Simulation summary

Q: What does PBE give for PtNiAl2 [P21] (+0.8% biaxial strain in the (010) plane) (remark: doubtful)?
A: The density of states within about 0.2 eV of the Fermi energy is 0.227 states/eV per atom.

Task: estimate the PBE result for Ni₂Hg₃Sb₃ [Pn3̄m].
Answer: volume per atom 21.6 Å3/atom

Task: estimate the PBE result for α-bismuth triborate (biaxially strained by +0.75% in the (100) plane).
Answer: volume per atom 12.5 Å3/atom
When unstrained BiB3O6 (C2) is measured, the volume is 11.13 Å³/atom (diffraction).

Q: What does PBE+D3(BJ) give for Zr2Sn2SSe7 [Cm] (-1.5% biaxial strain in the (100) plane) (remark: doubtful)?
A: The density of states within about 0.4 eV of the Fermi energy is 0.228 states/eV per atom.

Q: What does PET-MAD-S 1.6 (machine-learned potential) give for cesium silver bismuth bromide double perovskite (biaxially strained by -1.6% in the (001) plane)?
A: The volume per atom is 35.7 Å3/atom.

Task: estimate the MACE-MPA-0 (machine-learned potential) result for AlGaSe₃ [Cm] (remark: without LO-TO splitting).
Answer: highest optical phonon frequency at Γ 364 cm⁻¹

Q: What does SevenNet-l3i5 (machine-learned potential) give for Cu2SnS3 [Cm] (+1% uniaxial strain along [100])?
A: The volume per atom is 20.7 Å3/atom.
Experimentally, unstrained Cu2SnS3 (Cc) has a volume of 20.06 Å³/atom (293 K, diffraction).

Q: What does PBEsol give for Co₈Mo₂NbTa [P3m1] (ε_[11̄00] = +1%, uniaxial)?
A: The ⟨ε⊥⟩ is -0.269 %.

Task: estimate the PBEsol result for Ni₂PdCo [C2/m].
Answer: density of states within about 0.2 eV of the Fermi energy 1.188 states/eV per atom, mean magnitude of the group velocity on the Fermi surface 2.667 10⁵ m/s, spin polarization ratio near the Fermi energy -74.28 % and largest local magnetic moment (spin contribution) 1.816 μ_B

Task: estimate the r2SCAN result for LuAlO₃ [P2₁/m].
Answer: formation enthalpy -3.54 eV atom⁻¹

Q: What does SCAN give for B2 CoHf [Pm3̄m]?
A: The volume per atom is 15.6 Å3/atom.
Measurements on it find a volume of 15.84 Å³/atom (diffraction).

Q: What does r2SCAN give for NbAsO5 [Cc] (remark: doubtful: it includes the strain energy of another functional's geometry)?
A: The formation enthalpy is -2.00 eV atom⁻¹.

Task: estimate the LDA result for NbTiSi₂ [Pmmm].
Answer: speed of sound (shear waves, polycrystal) 3.418 km s⁻¹ and ΘD (elastic) 466.7 K

Q: What does LDA give for NiFe₂ [P3̄m1]?
A: The density of states within about 0.2 eV of the Fermi energy is 1.649 states/eV per atom, the mean magnitude of the group velocity on the Fermi surface is 2.694 10⁵ m/s and the largest local magnetic moment (spin contribution) is 0.000 μ_B.

Q: What does rSCAN give for an ultrathin sheet of WS₂ (tungsten disulfide) (+1% uniaxial strain along the shortest lattice vector)?
A: The strain energy per atom is 1.245 meV atom⁻¹ and the uniaxial stress as force per unit width (positive for tension) is 1.425 N/m.

Task: estimate the r2SCAN result for ordered CuI₀.₂₅Cl₀.₇₅ [P4̄3m].
Answer: unit-cell parameter a 5.530 Å, calculated density 4.787 g/cm³ and mean NN distance 2.371 Å

Task: estimate the PBE+D3(BJ) result for SbI₃Cl₈ [P1̄] (ε_[100] = -0.5%, uniaxial).
Answer: lowest ω_opt(Γ) (< 0 if imaginary) 38.31 cm⁻¹

Q: What does PBE give for Cu₄AgCo [Cm]?
A: The spin polarization ratio near the Fermi energy is -61.74 % and the largest local magnetic moment (spin contribution) is 1.528 μ_B.

Task: estimate the GFN1-xTB (tight binding) result for an ultrathin sheet of W₃S₄Se₂ (+2.4% in-plane biaxial strain).
Answer: directional harmonic mean hole mass ⟨1/mh*⟩⁻¹ 0.993 m0, strain energy per atom 13.84 meV atom⁻¹ and average in-plane stress (tensile positive) 2.924 N/m

Q: What does GFN1-xTB (tight binding) give for Ag4FCl3 [P4/mmm] (-1% biaxial strain in the (110) plane)?
A: The calculated VBM–CBM gap is 1.68 eV.

Q: What does PBEsol give for MoNbN₂ [P3̄m1] (biaxially strained by +3% in the (0001) plane)?
A: The unit-cell parameter a is 3.017 Å, the c is 10.69 Å, the calculated density is 8.549 g/cm³, the mean NN distance is 2.187 Å, the shortest Mo–neighbor distance in the first coordination shell is 2.173 Å and the longest Mo bond length in the first coordination shell is 2.183 Å.

Task: estimate the LDA result for TiO₂ (titanium dioxide) [P3₂21].
Answer: low-frequency dielectric constant 7.8
In the lab, TiO2 (rutile, P42/mnm) shows a static permittivity of 100 (ceramic).

Q: What does PBEsol give for AlGaSc₂Se₆ [R3]?
A: The volume per atom is 23.0 Å3/atom.

Q: What does PBEsol give for NiCoRu₂Si₈ [Cm]?
A: The formation enthalpy is -0.48 eV atom⁻¹.

Q: What does PET-OMat-S (machine-learned potential) give for CoPdSi2Ge2 [R-3m]?
A: The formation enthalpy is -0.25 eV atom⁻¹.

Task: estimate the LDA result for S [P3221] (remark: doubtful: it relaxed to a cell whose proportions differ from the given one's by over 8%).
Answer: second-order elastic constant C33 142.2 GPa, second-order elastic constant C44 27.34 GPa, Hill-averaged Poisson ratio 0.272, isotropic aggregate VP 4.135 km s⁻¹, speed of sound (shear waves, polycrystal) 2.313 km s⁻¹ and ΘD (elastic) 279.0 K
Experimentally, S (Fddd) has a Debye temperature of 180 K (calorimetric, from specific heat between half and 1.5 times theta). Experimentally, S (amorphous, glassy) has a Poisson's ratio of 0.379 (273 K).

Task: estimate the r2SCAN result for NiSi (nickel monosilicide) [Pmmn] (uniaxial strain ∥ [100]: -2.25%, transverse dimensions constant).
Answer: mean NN distance 2.335 Å, shortest Si–neighbor distance in the first coordination shell 2.335 Å and longest Si bond length in the first coordination shell 2.352 Å

Q: What does GFN1-xTB (tight binding) give for PbSi₅C₆ [P3m1]?
A: The volume per atom is 12.2 Å3/atom.

Q: What does revPBE give for cubic barium zirconate [Pm3̄m]?
A: The effective mass of electrons is 0.51 m0.

Q: What does PBEsol give for GeSi₂O₆ [C2] (biaxially strained by -2.4% in the (001) plane)?
A: The unit-cell parameter a is 8.451 Å, the b-axis length is 4.801 Å, the c is 5.549 Å, the calculated density is 3.316 g/cm³, the mean NN distance is 1.634 Å and the shortest Ge–neighbor distance in the first coordination shell is 1.738 Å.

Q: What does HSE06@PBE give for an ultrathin sheet of Ge₂PBr?
A: The electron affinity χ is 4.06 eV.

Q: What does LDA give for AuHf₂ [I4/mmm]?
A: The volume per atom is 19.1 Å3/atom.
As measured, AuHf2 (I4/mmm) has a volume of 20.19 Å³/atom (diffraction).